Computed values

With rVV10, we obtain for a neutral vacant Ga site (VGa) (site 4 of 7) in ordered Ga<sub>0.875</sub>Al<sub>0.125</sub>Te<sub>0.125</sub>Se<sub>0.875</sub> (P3m1) (cell size N<sub>atoms</sub> = 48) (remark: doubtful) a net spin moment of the cell of 0.229 μB and a largest spin moment on one atom of 0.015 μB.
Calculations on a neutral As-on-Ga antisite (AsGa) (site 6 of 6) in InGa<sub>6</sub>As<sub>6</sub>Sb (Cm) (cell size N<sub>atoms</sub> = 42) with DFT (r2SCAN) yield a mean outward shift of the defect site's first shell of neighbours of 0.128 Å and a largest shift of a host atom of 0.147 Å.
Calculations on a neutral vacant Zn site (VZn) (site 2 of 2) in ordered Mg<sub>0.375</sub>Cd<sub>0.375</sub>Zn<sub>0.25</sub>S (P-4) (cell size N<sub>atoms</sub> = 32) with mBEEF yield a net spin moment of the cell of 2 μB and a largest spin moment on one atom of 0.311 μB.
When undoped Bi4Si3O12 (I-43d) is measured, the optical gap is 4.35 eV (single crystal, transmission cut-off wavelength). With DD-PBE0, we obtain for Hf substituting for Bi in Bi4Si3O12 (I-43d) (1 in 8) a computed widest gap near the Fermi level of 3.803 eV, a computed gap between filled and empty levels of 0.000 eV, a net spin moment of the cell of 1 μB and a largest spin moment on one atom of 0.060 μB.